Computed values

PBEsol gives TiGeO4 (space group I-4m2) (-2% biaxial strain in the (001) plane) (remark: without LO-TO splitting) a maximum zone-center phonon frequency (no LO-TO splitting) of 796 cm⁻¹.
PBEsol gives MnTaTi (space group No. 74) (remark: doubtful: it relaxed to a cell whose proportions differ from the given one's by over 8%; without LO-TO splitting) a maximum zone-center phonon frequency (no LO-TO splitting) of 420 cm⁻¹.
MACE-MPA-0 (machine-learned potential) gives CdNi4Sc (space group No. 216) (-2% [001] uniaxial strain) (remark: without LO-TO splitting) a maximum zone-center phonon frequency (no LO-TO splitting) of 283 cm⁻¹.
r2SCAN gives FrO2Sc (space group No. 122) (remark: without LO-TO splitting) a maximum zone-center phonon frequency (no LO-TO splitting) of 764 cm⁻¹.
r2SCAN gives Hf3Ru (space group No. 71) (remark: without LO-TO splitting) a maximum zone-center phonon frequency (no LO-TO splitting) of 191 cm⁻¹.
LDA predicts that HfO2 (space group P-3m1) (remark: without LO-TO splitting) has a maximum zone-center phonon frequency (no LO-TO splitting) of 570 cm⁻¹. Experiment gives HfO2 (P21/c) a highest zone-centre phonon of 773 cm⁻¹ (Raman scattering).
PBEsol gives B4AlN2As3 (space group R3m) (remark: without LO-TO splitting) a maximum zone-center phonon frequency (no LO-TO splitting) of 1039 cm⁻¹.
GFN1-xTB (tight binding) predicts that In3P2As (space group Imm2) (remark: without LO-TO splitting) has a maximum zone-center phonon frequency (no LO-TO splitting) of 340 cm⁻¹.
PBEsol predicts that TaMo6 (space group R-3m) (+2% biaxial strain in the (0001) plane) (remark: without LO-TO splitting) has a maximum zone-center phonon frequency (no LO-TO splitting) of 237 cm⁻¹.
PBEsol predicts that MoZn4Zr (space group No. 216) (remark: without LO-TO splitting) has a maximum zone-center phonon frequency (no LO-TO splitting) of 329 cm⁻¹.
PBEsol predicts that MgRhSc2 (space group No. 99) (pressure: 6 GPa) (remark: without LO-TO splitting) has a maximum zone-center phonon frequency (no LO-TO splitting) of 316 cm⁻¹.
PBEsol gives CdGeLi2Se2Te2 (space group No. 42) ((010) biaxial strain, ε = +2%) (remark: without LO-TO splitting) a maximum zone-center phonon frequency (no LO-TO splitting) of 358 cm⁻¹.